According to GGA-PBEsol, ZnZrNi2 (space group P4/mmm) has a bulk resistivity × MFP, directional mean of 8.999 10⁻¹⁶ Ω m², a product of resistivity and electron mean free path in the ab plane of 8.674 10⁻¹⁶ Ω m², a c-axis resistivity–mean free path product of 9.729 10⁻¹⁶ Ω m² and a Voigt-Reuss-Hill Poisson ratio ν_VRH of 0.408. According to MACE-MPA-0 (machine-learned potential), Cu6AuGe (space group P-6m2, no. 187) has an incompressibility of 132 GPa. At the bond-order (force field) level, wurtzite CdTe (space group P63mc) (+0.5% uniaxial strain along [0001]) (remark: without LO-TO splitting) shows a highest Γ-point phonon frequency of 184 cm⁻¹. Measurements on unstrained CdTe (F-43m) find a highest zone-centre phonon of 141 cm⁻¹ (Raman scattering). According to PET-OMAD-S (machine-learned potential), RhMoTaTi (space group F-43m, no. 216) has a volume per atom of 15.4 Å³ per atom. At the r²SCAN level, MgK2H3F (space group Immm, no. 71) ((001) in-plane biaxial strain of +2%) shows a first-shell K bond distance (max.) of 2.901 Å and an out-of-plane strain ε⊥ for the (001) orientation of -1.218 %. According to PET-MAD-S 1.6 (machine-learned potential), TaPTe (space group C2/m) has a largest normal-mode wavenumber at the simulation cell's Brillouin-zone center of 344.4 cm⁻¹. At the PET-MAD-S 1.6 (machine-learned potential) level, Al2CuLiS4 (space group I-4, no. 82) (remark: without LO-TO splitting) shows a highest Γ-point phonon frequency of 430 cm⁻¹. According to rMS-RPBEl, EuGe2-type BaSi2 ((0001) in-plane biaxial strain of +0.75%) has an average DOS within approximately ±0.2 eV of the Fermi level of 0.274 states/eV per atom, a mean Fermi speed of 5.610 10⁵ m/s, an energy relative to the unstrained structure of 1.169 meV/atom and a ⟨σ∥⟩ (tension positive) of 0.993 GPa. At the HSE level, AlBPSb (space group P3m1, no. 156) ((0001) in-plane biaxial strain of +1%) shows a calculated band gap of 1.32 eV. At the HSE12s level, HfTiIr6 (space group Fm-3m) shows a volume per atom of 14.6 Å³ per atom. According to GGA-PBEsol, CuIrScMg (space group F-43m, no. 216) has a volume per atom of 15.6 Å³ per atom. At the TM level, AlB3As4 (space group R3m, no. 160) (remark: doubtful: the gap is so narrow that the bands may be crossed or inverted) shows a calculated smallest direct gap of 0.970 eV.